{"compound": "BiScKr2F6", "space_group": "Fm-3m", "method": "DFT-HSE06", "calculated minimum direct band gap [eV]": 7.14}
{"compound": "Ca3C3S", "space_group": "Cm", "method": "DFT-r2SCAN", "volume [Å3/atom]": 17.6}
{"compound": "Li2AlGe", "space_group": "Fm-3m", "method": "DFT-r2SCAN", "total magnetic moment per atom [μB/atom]": 0.00}
{"compound": "SrSnSeS", "space_group": "P4mm", "system": "gap: own, wavelength: 589, thickness: 500", "method": "r²SCAN with independent particles and r²SCAN+rVV10's gap, where absorption reaches 1 per μm", "photon energy at α = 1 × 10⁴ cm⁻¹ [eV]": 0.32}
{"compound": "PdZrSe2S2", "space_group": "R-3m", "system": "treated as non-magnetic", "method": "r²SCAN+rVV10", "density [g cm⁻³]": 5.09, "cohesive energy per atom [eV per atom]": 4.70}
{"compound": "SbSF", "space_group": "Pnma", "method": "DFT-r2SCAN", "E_form [eV per atom]": -1.20}
{"compound": "MgSe2", "space_group": "Pnnm", "method": "r²SCAN+rVV10", "total magnetic moment per atom [μB/atom]": 0.00}
{"compound": "Ge3Br2Cl4", "space_group": "P-1", "method": "r²SCAN+rVV10", "density [g cm⁻³]": 3.43, "formation energy with respect to competing phases [meV atom⁻¹]": 40, "cohesive energy per atom [eV per atom]": 3.06}
{"compound": "Cs5GeP3", "space_group": "P-62m", "method": "r²SCAN+rVV10", "volume [Å3/atom]": 42.2, "expt.": "Cs5GeP3 (Pnma): volume 37.21 Å³/atom (diffraction)"}
{"compound": "MoRe", "space_group": "Pm-3m", "method": "anisotropic Eliashberg theory in PBEsol", "superconducting critical temperature T_c (anisotropic Migdal–Eliashberg) [K]": 18.7, "expt.": "MoRe (D8b, P42/mnm): superconducting temperature 7.8 K"}
{"compound": "Si2O(PO4)2", "space_group": "C2/m", "method": "DFT-HSE06", "calculated E_gap [eV]": 7.48}
{"compound": "Zr3PSBr3", "space_group": "P3m1", "method": "r²SCAN+rVV10", "density [g cm⁻³]": 5.00, "formation energy with respect to competing phases [meV atom⁻¹]": 78, "cohesive energy per atom [eV per atom]": 5.20, "density of states at the Fermi energy [per eV per atom]": 0.26}